Computed values

Compound; Space group; System; Functional; Remark; Result; expt.
Ga3AlO6; Cm, monoclinic; +1.6% uniaxial strain parallel to [010]; HSE06@PBE; -; calculated minimum direct energy gap 4.118 eV; Al0.5Ga1.5O3 (alloy, monoclinic beta, C2/m): band gap 5.15 eV (film, XPS energy loss onset)
GeY2S4; I-4m2, tetragonal; -; MACE-MPA-0 (machine-learned potential); without LO-TO splitting; highest Γ-point phonon frequency 255 cm^-1; -
rutile SnO2; P42/mnm; +2.4% shear strain between [100] and [001]; AM05; -; lowest zone-center optical phonon frequency (negative if imaginary) 50.99 cm^-1; -
Be3MgO4; Amm2, orthorhombic; -; DFT-PBE; -; atomic volume 8.6 Å^3/atom; -
LaPd5; P6/mmm; -; revTPSS; -; density of states within about 0.2 eV of the Fermi energy 0.826 states/eV per atom; -
Sn2Ge5Si5; P1, triclinic; -; PW91; -; ΔE_f 0.10 eV per atom; -
Sc2SeTe2; -; nanosheet, uniaxial strain ε_yy = +2.4%, y in-plane and ⊥ shortest lattice vector; MACE-MPA-0 (machine-learned potential); -; "strain energy E_s 3.317 meV per atom; 2D uniaxial stress σ (positive in tension) 1.518 N/m"; -
thortveitite-type manganese(II) pyrophosphate; -; under 3 GPa pressure; DFT-r2SCAN; -; magnetization M 0.91 μ_B/atom; -
AsP; -; nanosheet; HSE06@PBE; -; IP 4.79 eV; -
Nb2S3Se; -; nanosheet; WC; -; density of states within about 0.2 eV of the Fermi energy 0.799 states/eV per atom; -
rhombohedral aluminum carbide; -; -1.5% biaxial strain parallel to (0001); DFT-r2SCAN; -; "orientationally averaged effective hole mass (harmonic average) 0.769 m0; strain energy E_s 7.894 meV per atom; average of the two in-plane principal stresses (tension taken as positive) -7.347 GPa"; -
B4NP3; R3m, rhombohedral; -; DFT-r2SCAN; without LO-TO splitting; highest Γ-point phonon frequency 981 cm^-1; -
fcc platinum; -; -; PET-MAD-S 1.6 (machine-learned potential); -; "Hill-averaged shear modulus G_H 29.00 GPa; Hill-averaged Young's modulus 83.25 GPa; elastic tensor component C11 242.2 GPa; elastic tensor component C12 201.1 GPa; elastic tensor component C44 36.51 GPa; Poisson's ratio from the Hill-averaged bulk and shear moduli 0.435"; shear modulus 61 GPa (fcc), Young's modulus 170 GPa (fcc), C11 346.7 GPa (single crystal, 300 K), C12 251 GPa (cubic, single crystal, 298 K), C44 76 GPa (fcc), Poisson's ratio 0.38 (polycrystal, 295 K)
Ga2B3P5; Imm2; -1.2% uniaxial strain along [001]; DFT-PBEsol; -; calculated E_gap 0.37 eV; -
V2TaNbSe8; C2/m; -; DFT (LDA); -; atomic volume 19.3 Å^3/atom; -
SnPt2MoS8; Cm, monoclinic; -; rVV10; doubtful: the average over energy may be far from the value at the Fermi level itself, and can even change the other way; density of states within about 0.4 eV of the Fermi energy 0.320 states/eV per atom; -
VWS2Se2; P-6m2, hexagonal; -; DFT-PBE; -; magnetization M 0.15 μ_B/atom; -
Y2ScInN4; I4/mmm, tetragonal; -; WC; -; calculated E_gap 0.44 eV; -
Ta2GeSn; P3m1, trigonal; -; DFT-r2SCAN; doubtful: it includes the strain energy of another functional's geometry; ΔE_f 0.45 eV per atom; -
GeSSe; -; nanosheet; DFT-HSE06; -; IP 6.08 eV; -
SrPbO2; P4/mmm; -; DFT-PBE; -; atomic volume 17.8 Å^3/atom; -
HfTaN2; P4/mmm, tetragonal; -; MACE-MPA-0 (machine-learned potential); -; ΔE_f -1.36 eV per atom; -
Nb2CN; C2/m, monoclinic; +1.5% uniaxial strain parallel to [100]; DFT-r2SCAN; -; "cell length a 13.92 Å; lattice constant b 3.141 Å; lattice parameter c 6.305 Å; density ρ 7.879 g/cm³; average nearest-neighbor distance 2.182 Å; minimum distance from N to its nearest neighbors 2.147 Å"; -
BaSrTi2O6; Fm-3m; +1.5% biaxial strain in the (001) plane; DFT-PBEsol; -; "strain energy E_s 5.711 meV per atom; average of the two in-plane principal stresses (tension taken as positive) 5.132 GPa"; -